Calculated properties

We ran r2SCAN+rVV10 on orthorhombic Cs₂RbVTe₄ (Pnma, #62) and found that its magnetization M is 0.00 μB per atom.
When tetragonal MnAlSi (P4/nmm, #129) is calculated with DFT-r2SCAN, the density ρ is 4.37 g/cc, the energy relative to competing phases is 40 meV per atom, the cohesive energy per atom is 4.11 eV per atom and the Fermi-level density of states is 0.30 per eV per atom.
When orthorhombic Pr₂SnSb₄ (Immm, #71) is calculated with DFT-r2SCAN, the formation energy from the elements is -0.74 eV per atom.
We ran r2SCAN, averaged at 300 K, over all directions on hexagonal lithium metathiogermanate (Li₂GeS₃) (P6₁, #169) and found that its avg. mh* is 1.55 m₀.
When the (10-17) surface of O3-NaScO2 (R-3m) is calculated with DFT-r2SCAN, the surface energy is 1.02 J/m2.
We ran DFT-HSE06 on Sr9Y2O12 (Cmmm) and found that its calculated electronic band gap is 4.60 eV.
We ran DFT-HSE06 on monoclinic Hg₂CdS₃ (C2, #5) and found that its magnetization M is 0.00 μB per atom.
When trigonal Li₄Cd₂P₂Se (P3̄m1, #164) is calculated with r2SCAN+D4, the formation energy from the elements is -0.82 eV per atom.
When the (100) tetragonal LiPd₃H₄ surface (I4/mmm, #139) is calculated with DFT-r2SCAN, the surface energy is 0.90 J/m2.
We ran r2SCAN with independent particles and HSE06's gap, at long wavelengths on cubic Tl₁₂GeO₄(TeO₃)₄ (I4̄3m, #217) and found that its long-wavelength birefringence in the independent-particle approximation is 0.000 and its zero-frequency IPA refractive index n(0) is 2.21.
We ran DFT-r2SCAN on hexagonal ordered Hf₀.₅Ti₀.₅N (P6₃/mmc, #194) and found that its density ρ is 10.03 g/cc, its energy relative to competing phases is 54 meV per atom, its cohesive energy per atom is 7.03 eV per atom and its Fermi-level density of states is 0.26 per eV per atom.
We ran Boltzmann equation in PET-MAD, on a structure that the potential relaxed and DFT didn't on trigonal ThCu₂P₂ (P3̄m1, #164) (temperature: 300, grain: 50) and found that its mean phonon thermal conductivity κph at 300 K and 50 nm grain size from the Boltzmann transport equation with a machine-learned interatomic potential is 3.77 W/m·K.
We ran DFT-r2SCAN on rhombohedral Cu₄Zn₃Ga (R3̄m, #166) and found that its calculated electronic band gap is 0.00 eV.
We ran DFT-r2SCAN on tetragonal Ag₂Zn₂ThSiO₄(AsO₄)₂ (I4₁/acd, #142) and found that its modulus of elasticity in shear is 47 GPa and its Young's modulus E is 125 GPa.
We ran DFT-r2SCAN on the (11-1) surface of MnAlGe (Imm2) and found that its work function φ is 4.24 eV.
We ran DFT-PBEsol on rhombohedral Sn₂AsS (R3̄m, #166) and found that its modulus of elasticity in shear is 19 GPa and its Young's modulus E is 53 GPa.
When trigonal CaSc₄B₄ON₂ (P3m1, #156) is calculated with DFT-r2SCAN, the magnetization M is 0.00 μB per atom.
When the (0001) hexagonal HoV₆Sn₆ surface (P6/mmm, #191) is calculated with DFT-r2SCAN, the work function φ is 4.97 eV.
When tetragonal CmVO₄ (I4₁/amd, #141) is calculated with r2SCAN+U, the K0 is 127 GPa.
We ran DFT-r2SCAN on the (311) cubic Ni₂Al₃Ge surface (Pn3̄m, #224) (spin polarization neglected) and found that its surface energy is 1.66 J/m2.
When CsRb2CoO4(O2) (Ibam) is calculated with r2SCAN+U, the V/N is 19.8 A^3/atom.
When monoclinic TaBP₂O₉ (P2/c, #13) is calculated with DFT-r2SCAN, the K0 is 60 GPa.
We ran r2SCAN+U on GaVO4 (Cmcm) and found that its formation energy from the elements is -2.26 eV per atom.
We ran DFT-r2SCAN on the (114) surface of Mg2AlSbN4 (I-4) (remark: may be polar) and found that its surface energy is 2.27 J/m2.
We ran DFT-PBEsol on hexagonal Hf₂TlC (P6₃/mmc, #194) and found that its phonon-limited resistivity along the most conductive direction at 300 K is 8.16 μΩ·cm, its maximum-to-minimum directional resistivity ratio is 5.86, its phonon contribution to the electrical resistivity at 77 K (Ziman formula) is 1.82 μΩ·cm, its relative temperature coefficient of the electron-phonon resistivity, d(ln ρ)/dT, at 300 K is 0.383 % per K, its Drude relaxation time at 300 K is 26.1 fs and its plasma frequency (PBEsol) is 4.08 eV.
We ran DFT-r2SCAN on rhombohedral Re₃B (R3̄c, #167) and found that its K0 is 359 GPa. As measured, Re3B (orthorhombic Re3B, Cmcm) has a bulk modulus of 320 GPa (synchrotron powder XRD in diamond anvil cell).
We ran DD-r2SCANH on tetragonal silicon carbide (SiC) (P4₂/mnm, #136) and found that its calculated electronic band gap is 3.34 eV. When SiC (6H, P63mc) is measured, the band gap is 3.0 eV (indirect).
We ran DFT-r2SCAN on triclinic La₈LuSc₅Al₂O₂₄ (P1̄, #2) and found that its magnetization M is 0.00 μB per atom.
When monoclinic tungsten dioxide is calculated with Boltzmann equation in r2SCAN, the relative coherence contribution to the lattice thermal conductivity at 300 K (BTE, r2SCAN) is 0.30 % and the mean ratio of phonon line width to phonon frequency at 300 K (DFT-BTE, r2SCAN) is 0.52 %.
When Ti4O3N (Pm-3m) is calculated with r2SCAN, from the optical spectrum, the Drude plasma frequency is 6.51 eV.
We ran r2SCAN+rVV10 on tetragonal Cu₂HgSnSe₄ (P4̄2m, #111) and found that its magnetization M is 0.00 μB per atom.
When tetragonal ZnSb₂ (P4₁2₁2, #92) (temperature: 600, bands: hse06, carriers: holes, doping: 19) is calculated with strained cells' stresses (r2SCAN), the AMSET input longitudinal modulus is 77 GPa.